First-principles data

GaTaC₂ in P6₃mc was studied in GGA-PBEsol, where its volume equals 13.4 Å³ per atom.

A 2D sheet of InGaSSe was studied in GGA-PBEsol, where its a-axis length equals 3.768 Å, its average nearest-neighbor distance equals 2.494 Å, its thickness excluding van der Waals radii equals 5.018 Å, its smallest first-neighbour distance of gallium equals 2.395 Å and its first-shell Ga bond distance (max.) equals 2.607 Å.

LaPd₂In in P6₃/mmc (at 8 gigapascals) was studied in r2SCAN meta-GGA, where its a-axis length equals 4.576 Å, its length of lattice vector c equals 9.061 Å, its calculated density equals 9.430 g/cc, its average nearest-neighbor distance equals 2.811 Å, its smallest first-neighbour distance of palladium equals 2.745 Å and its first-shell Pd bond distance (max.) equals 3.049 Å. In experiments on LaPd2In (P63/mmc) at ambient pressure, a = 4.649, c = 9.362 Å (powder X-ray diffraction).

FeIr₂Sn₃ in Cmmm (with the lattice vectors of FeCo₂Sn₃) was studied in GGA-PBE, where its total magnetic moment per atom equals 0.33 μB/atom.

Al3GaAs4 in P-43m (-1.5% biaxial strain in the (111) plane) was studied in GGA-PBEsol, where its ΔE vs. the undeformed cell equals 5.343 meV atom⁻¹ and its average in-plane normal stress (+ tensile, − compressive) equals -2.498 GPa.

YBiAlN3 in Imm2 (at 4 GPa) was studied in PW91, where its computed lowest direct band-gap energy E_dir equals 1.162 eV.

HfZr₄N₅ in I4/m was studied in SCAN (remark: doubtful: it includes the strain energy of another functional's geometry), where its heat of formation equals -1.99 eV per atom.

Within GGA-PBEsol, LiZn₄PBi₂ in P4/mmm (at 4.5 gigapascals) is found to have a volume of 23.7 Å³ per atom.

Ba2HfTiO6 in Fm-3m was studied in GGA-PBE, where its Hill-averaged Poisson ratio equals 0.239, its polycrystalline longitudinal elastic wave velocity vl equals 6.430 km s⁻¹, its shear sound speed (polycrystalline) equals 3.766 km s⁻¹ and its Debye temperature from elastic constants equals 517.9 K.

Within PBE0@PBE, Na2ZnSe2 in Ibam is found to have a computed energy gap of 3.54 eV. When it is measured, the band gap is 2.9 eV (powder, diffuse reflectance).

Within PBE+D3(BJ), InAlSb₂ in P3m1 is found to have an incompressibility of 47 GPa.

Within DFT-LDA, Hf2ZrMoN4 in P-6m2 (P-6m2 order with 14% unlike pairs) is found to have a computed energy gap of 0.00 eV.

A 2D sheet of bismuth telluride (biaxially strained in plane by +1%) was studied in GGA-PBE, where its CBM depth below vacuum equals 4.64 eV.

Sb2S3 in C2/m was studied in PBE+D3(BJ), where its calculated density equals 4.735 g/cc, its average nearest-neighbor distance equals 2.514 Å, its a-axis length equals 14.01 Å, its cell length b equals 3.797 Å, its length of lattice vector c equals 9.003 Å and its conventional unit cell angle β equals 95.65 deg. In experiments on Sb2S3 (orthorhombic, Pnma), the density is 4.64 g/cm³.

ZrNbN₂ in P4/mmm ([110] axis strained uniaxially by -3%) was studied in GGA-PBE, where its density of states N(E) averaged over approximately EF ± 0.2 eV equals 0.436 states/eV per atom and its tension-positive uniaxial stress equals -19.33 GPa.

Within optB86b-vdW, La₇Co₃ in P6₃mc (remark: doubtful: it includes the strain energy of another functional's geometry) is found to have a heat of formation of -0.12 eV per atom.